First-principles data

With BEEF-vdW, we obtain for LaRu2As2 (I4/mmm) a crystal density of 8.41 g/cm³ and a density of states at the Fermi energy of 0.53 per eV per atom. Calculations on HgCdSe2 (P2_12_12_1) with r2SCAN+rVV10 yield a shear modulus of 11 GPa and a Young's modulus (Y) of 28 GPa. Calculations on ZrNi2Be (P6_3/mmc) with the learned potential PET-OMATPES, at its own relaxed structure and not DFT's yield a volume V after geometry optimisation with a machine-learned force field of 13.04 Å3/atom, an E_f (MLIP energies, MLIP-relaxed geometries) of -0.405 eV/atom and a ΔE_MLIP vs. competing phases (all phases MLIP-relaxed) of 57 meV per atom. With DFT (r2SCAN), we obtain for BePdF6 (C2) a volume per atom of 13.7 Å3/atom. With DFT (PBE), we obtain for BaSn (P2_12_12_1) a crystal density of 5.41 g/cm³, an energy relative to the most stable decomposition products of 51 meV per atom and a crystal binding energy relative to isolated atoms of 3.19 eV/atom. With hybrid DFT (HSE06), we obtain for LiCaF3 (Pnma) a computed band gap of 10.51 eV. Calculations on Li2EuSiO4 (I-42m) with DFT (PBE) yield a maximum local magnetic moment of 6.70 Bohr magnetons, a magnetisation μ0M of 0.90 T and an energy change from FM to the most stable non-FM ordering of 1.8 meV per magnetic atom. With PBEsol+DMFT at 600 K, paramagnetic, we obtain for Ba2Ag2NiO2Se2 (I4/mmm) (double counting: following, kelvin: 600) a DMFT bandgap Eg in the PM phase of 1.7 eV, a max. long-lived local moment mz (DMFT, PM phase) of 1.9 Bohr magnetons and a maximum DMFT instantaneous local moment √⟨m_z²⟩ of 1.91 Bohr magnetons. Calculations on Cs4CoO2Te (I4_1/amd) with DFT (r2SCAN) yield a crystal density of 3.55 g/cm³ and a crystal binding energy relative to isolated atoms of 3.18 eV/atom. With hybrid DFT (HSE06), we obtain for MgPtBr4 (P-42c) a computed minimum direct band gap of 2.40 eV, a crystal density of 4.86 g/cm³ and an energy relative to the most stable decomposition products of 98 meV per atom. With DFT (r2SCAN), we obtain for Ni2Co3O8 (R-3m) a volume per atom of 9.8 Å3/atom. With DFT (PBE), we obtain for HoMg (Pm-3m) (remark: 4f levels left out) a computed band gap of 0.00 eV. Calculations on CrGeO3(OH) (Pm) with DFT (r2SCAN) yield a maximum local magnetic moment of 2.36 Bohr magnetons, a magnetisation μ0M of 0.00 T and an energy change from FM to the most stable non-FM ordering of -51 meV per magnetic atom. Calculations on Li2B2H7(BH4) (P1) with DFT (PBE) yield a crystal density of 0.68 g/cm³, an energy relative to the most stable decomposition products of 41 meV per atom and a crystal binding energy relative to isolated atoms of 3.17 eV/atom. With DFT (PBE), we obtain for ScBeAl (Cmcm) a crystal density of 2.87 g/cm³, an energy relative to the most stable decomposition products of 79 meV per atom, a crystal binding energy relative to isolated atoms of 4.04 eV/atom and a density of states at the Fermi energy of 0.74 per eV per atom. Calculations on Li3CrCl6 (C2/m) with r2SCAN+rVV10 (remark: the magnetic order is undecided) yield a net spin moment of 0.00 μ_B/atom. Calculations on Ti2FeRu (Fm-3m) with DFT (r2SCAN) yield a crystal density of 7.71 g/cm³, an energy relative to the most stable decomposition products of 21 meV per atom, a crystal binding energy relative to isolated atoms of 5.60 eV/atom and a density of states at the Fermi energy of 0.21 per eV per atom. With DFT (r2SCAN), we obtain for TlPb3Se4 (Pm-3m) a volume per atom of 29.0 Å3/atom. Calculations on GaSiBr3 (P2_1/m) with DFT (r2SCAN) yield a volume per atom of 31.9 Å3/atom. Calculations on HfTiNb2Ge (I-4m2) with DFT (r2SCAN) yield a computed band gap of 0.00 eV. With DFT (r2SCAN), we obtain for GdYbTh2Si8 (P6/mmm) a volume per atom of 19.5 Å3/atom. Calculations on CuTaS2 (Pnma) with DFT (r2SCAN) yield a volume per atom of 16.4 Å3/atom. With hybrid DFT (HSE06), we obtain for Sr2SiS4 (P2_1) a computed minimum direct band gap of 4.30 eV. Measurements on Sr2SiS4 (P21/m) find an optical gap of 4.35 eV (roughly, the onset of absorption, at an unstated temperature, by diffuse reflectance, on a powder). Calculations on LaIr3Ge2 (P6/mmm) (pair: Ge Ir) with PET-MAD, in a cluster expansion on structures that the potential relaxed and DFT didn't (remark: or higher) yield an order–disorder temperature TOD from a cluster expansion (CE) of ML-potential energies of 4000 K and a T for full site disorder (MLIP-based CE) of 4000 K. With r2SCAN+U, we obtain for FeThBr6 (P-1) a crystal density of 4.96 g/cm³ and an energy relative to the most stable decomposition products of 69 meV per atom. Calculations on ScCrF6 (Fm-3m) with DFT (r2SCAN) yield a net spin moment of 0.00 μ_B/atom. Calculations on In2Th3I14 (C2) with r2SCAN+rVV10 yield a volume per atom of 41.0 Å3/atom. With r2SCAN+rVV10, we obtain for K2RuF6 (C2/m) a crystal density of 3.83 g/cm³, an energy relative to the most stable decomposition products of -105 meV per atom and a crystal binding energy relative to isolated atoms of 4.17 eV/atom. Calculations on EuPtSi (Pnma) with DFT (r2SCAN) yield an E_form of -1.00 eV/atom. Calculations on AuSn2 (Pa-3) with DFT (r2SCAN) yield a volume per atom of 25.1 Å3/atom. When AuSn2 (Pbca) is measured, the volume is 23.88 Å³/atom (diffraction). With r2SCAN+rVV10, we obtain for Zr3N3SF (R-3m) an E_form of -2.31 eV/atom. With r2SCANh, we obtain for Li3Al3Se4S2 (Pna2_1) a computed minimum direct band gap of 4.66 eV, a crystal density of 3.02 g/cm³ and an energy relative to the most stable decomposition products of 3 meV per atom.